Computed values

At the r2SCAN meta-GGA level, In4AlN5 (space group Imm2) (+1.2% uniaxial strain along [010]) (remark: without LO-TO splitting) shows a highest Γ-point phonon frequency of 674 1/cm.

At the mBEEF level, barium palladium tin silicide (BaPdSnSi2) (space group I4mm) shows a cell volume per atom of 22.2 A^3/atom.

At the HSE06 hybrid DFT level, TaRhCoZn intermetallic (space group I-4m2) (at 20 gigapascals) shows a lowest zone-center optical phonon frequency (negative if imaginary) of 170.2 1/cm.

At the PET-OMAD-S (machine-learned potential) level, strontium gold germanide (Sr2AuGe) (space group Amm2) shows a bulk elastic modulus of 40 GPa.

At the DFT (PBEsol) level, NbWIr6 (space group P-6m2) shows a D(E) averaged from about 0.2 eV below to about 0.2 eV above EF of 0.447 states/eV per atom, a Hill shear modulus of 213.2 GPa, a Young's modulus (Voigt–Reuss–Hill average) of 535.7 GPa, a c11 of 660.6 GPa, a c12 of 207.5 GPa and a c13 of 212.5 GPa.

At the HISS level, ordered HgS0.4Se0.6 (space group I-4m2) shows a computed minimum vertical band gap of 0.335 eV.

At the HISS level, lead tin telluride (PbSnTe2) (space group R3m) ([1-100] axis strained uniaxially by +2.4%) (remark: without LO-TO splitting) shows a highest Γ-point phonon frequency of 143 1/cm. In experiments on unstrained Pb0.5Sn0.5Te (alloy, cubic rocksalt, Fm-3m), the highest zone-centre phonon is 29.04 cm⁻¹ (5 K, inelastic neutron scattering).

According to DFT-LDA, InSbS3 (space group C2/m) (remark: without LO-TO splitting) has a highest Γ-point phonon frequency of 312 1/cm.

According to rev-vdW-DF2, Fe5Co intermetallic (space group Cmmm) (remark: doubtful: it includes the strain energy of another functional's geometry) has a heat of formation of 0.00 eV/atom.

At the HSE06 hybrid DFT level, CuPd intermetallic (space group P3m1) (fixed RhPd cell) shows a computed band gap of 0.00 eV. Experiment gives unstrained CuPd (Pm-3m) a band gap of 0 eV (metallic, no gap).

According to optB88-vdW, YHfZr2N (space group P4/mmm) has a D(E) averaged from about 0.2 eV below to about 0.2 eV above EF of 1.009 states/eV per atom.

At the DFT (PBEsol) level, barium monoxide (BaO) (space group F-43m) shows an average lattice thermal conductivity at 300 K of 16.37 W/m-K and a directionally averaged lattice thermal conductivity at 300 K without isotope scattering of 16.52 W/m-K. In experiments on BaO (Fm-3m), the thermal conductivity is 2.3 W/(m K) (300 K).

At the r2SCAN meta-GGA level, RbPtO6I (space group P312) (remark: without LO-TO splitting) shows a highest Γ-point phonon frequency of 666 1/cm.

At the r2SCAN meta-GGA level, LiSbSe2 (space group R-3m) shows a cell volume per atom of 23.1 A^3/atom.

According to HSE06 hybrid DFT, ordered Na1.5Li0.5SrO2 (space group Cm) ((100)-plane biaxial strain: -2%) has a computed minimum vertical band gap of 4.430 eV.

According to r2SCAN meta-GGA, NbGa intermetallic (space group Cmcm) ((010)-plane biaxial strain: -1.5%) has a lowest zone-center optical phonon frequency (negative if imaginary) of 92.56 1/cm.

At the optB86b-vdW level, L12 Pt3Al ((110)-plane biaxial strain: +1.6%) shows a lowest zone-center optical phonon frequency (negative if imaginary) of 81.72 1/cm.

According to DFT (PBEsol), SrCa2In3Bi6 intermetallic (space group C2/m) has a mass per unit volume of 8.451 g/cc, a mean nearest-neighbor separation of 3.386 Å, a cell length a of 11.79 Å, a b-axis lattice constant of 7.023 Å, a unit cell dimension c of 8.390 Å and a conventional-cell β of 92.19 °.

At the HSE06 hybrid DFT level, Hf3TiIn intermetallic (space group Imm2) ([100] axis strained uniaxially by +3%) shows a computed band gap of 0.00 eV.

According to r2SCAN meta-GGA, calcium vanadium antimonide (CaVSb2) (space group R3m) (remark: without LO-TO splitting) has a highest Γ-point phonon frequency of 199 1/cm.

According to DFT-LDA, caesium tantalate (CsTaO3) (space group R-3) (remark: doubtful: it relaxed to a cell whose proportions differ from the given one's by over 8%) has a cell volume per atom of 16.7 A^3/atom.

According to r2SCAN meta-GGA, rhodium copper silicide (Rh2CuSi) (space group P4/mmm) has an electrical resistivity at 300 K of 7.7 μΩ-cm.

At the DFT (PBEsol) level, actinium thallium selenide (AcTlSe2) (space group R-3m) shows a cell volume per atom of 32.9 A^3/atom.

According to DFT (PBEsol), rubidium potassium gold arsenide (RbK4AuAs2) (space group R-3m) (fixed RbK4AuSb2 cell) has a computed minimum vertical band gap of 0.459 eV.

At the r2SCAN meta-GGA level, GaAl4As2N3 (space group C2) shows an average nearest-neighbor distance at the 4-coordinate As site of 2.384 Å.

According to HSE06 hybrid DFT, Ti5HfCN5 (space group P3m1) has a heat of formation of -1.68 eV/atom.

According to DFT (PBEsol), strontium gold gallium nitride (SrAuGaN) (space group P4/nmm) has a cell volume per atom of 18.5 A^3/atom.

According to r2SCAN+rVV10, HfRuIrTl intermetallic (space group F-43m) has a cell volume per atom of 16.9 A^3/atom.

At the DFT (PBEsol) level, ordered Sn0.375Si0.125Ge0.5 (space group P-43m) shows a cell volume per atom of 26.6 A^3/atom.

At the DFT-LDA level, ruthenium sesquisilicide (Ru2Si3) (space group I4/mmm) (fixed Ru2Al3 cell) shows a computed band gap of 0.00 eV. When unstrained Ru2Si3 (low-temperature, Pbcn) is measured, the band gap is 0.7 eV (thermal gap, approximate).

At the SG4 level, barium rhodium iridium silicide (BaRhIrSi2) (space group I-4m2) shows a bulk elastic modulus of 81 GPa.

At the DFT (PBEsol) level, tellurium dioxide (TeO2) (space group Fdd2) ([010] axis strained uniaxially by +1%) (remark: doubtful: it relaxed to a cell whose proportions differ from the given one's by over 8%) shows a computed minimum vertical band gap of 3.510 eV. Measurements on unstrained TeO2 (alpha-TeO2 (paratellurite), P41212) find a smallest direct gap of 3.79 eV (powder, diffuse reflectance spectroscopy).